First-principles data

According to hybrid DFT (HSE06), a gold substitutional on mercury (Au_Hg) (site 3 of 3) in ordered Hg0.375Zn0.625S0.75Se0.25 [P3m1, trigonal] (1 in 9) (remark: doubtful: it includes the strain energy of another functional's geometry) has an energy of substitution of 1.1 eV.
At the r2SCAN+SOC level, a gallium substitutional on germanium (Ga_Ge) in LaGe [Pnma, orthorhombic] (6.25% Ga) shows a density of electronic states g(E) within roughly 0.4 eV on either side of the Fermi level of 0.741 states/eV per atom.
At the hybrid DFT (HSE06) level, ZnCd2Se3(110) surface [Cmc2_1, orthorhombic] (4.1 Å film) shows a calculated VBM–CBM gap of 3.2 eV. Experimentally, bulk ZnCd2Se3 (alloy, P63mc) has a band gap of 1.99 eV (295 K, photoluminescence).
At the r2SCAN+SOC level, BiBa4I5(100) surface [Immm, orthorhombic] (10.3 Å film) (remark: doubtful: it includes the strain energy of another functional's geometry) shows a surface energy of 0.4 J/m^2.
According to r2SCAN+rVV10, Co substituting for Ge in thortveitite-type Sc2Ge2O7 [C2/m] (1 in 8) has an energy of substitution of 3.4 eV.
According to SevenNet-0 (machine-learned potential), a neutral gallium monovacancy (V_Ga) (site 2 of 3) in Ga6Fe6Hf [Immm, orthorhombic] (26-atom cell, from the pure elements) has an energy of formation of 1.8 eV.
At the PET-OMat-S (machine-learned potential) level, ZnPd3Mg2 [P4/mmm, tetragonal] shows a G_Hill of 41.07 GPa, a Young's modulus (Voigt–Reuss–Hill average) of 109.1 GPa, a single-crystal elastic constant C11 of 149.9 GPa, a single-crystal elastic constant C12 of 72.93 GPa, a single-crystal elastic constant C13 of 95.76 GPa and a single-crystal elastic constant C33 of 124.8 GPa.
According to GAM, ordered Ru2PdNiSi2.5Ge1.5 [Cm, monoclinic] has a density of electronic states g(E) within roughly 0.4 eV on either side of the Fermi level of 0.358 states/eV per atom.
At the optB86b-vdW level, ordered AgAlTe0.5Se1.5 [C2, monoclinic] (remark: doubtful: it includes the strain energy of another functional's geometry) shows a mixing energy relative to AgAlTe2 and AgAlSe2 in the I-42d structure of 8.703 meV/atom.
At the DFT (r2SCAN) level, Al6Ni3PtCo2 [P2/m, monoclinic] shows a net magnetic moment μ of 0.2 μB/atom.
At the r2SCAN+rVV10 level, a nitrogen substitutional on carbon (N_C) (site 3 of 6) in ordered Sn1.5Si2.5GeC3 [R3m, rhombohedral] (5.56% N) (remark: doubtful: the cells may differ in a second way, such as a distortion that only some of them made, so their differences needn't come from the stated change) shows a density of electronic states g(E) within roughly 0.4 eV on either side of the Fermi level of 0.139 states/eV per atom.
According to rSCAN, Pt4SnSe10 [P-3m1, trigonal] has a density of electronic states g(E) within roughly 0.4 eV on either side of the Fermi level of 0.182 states/eV per atom.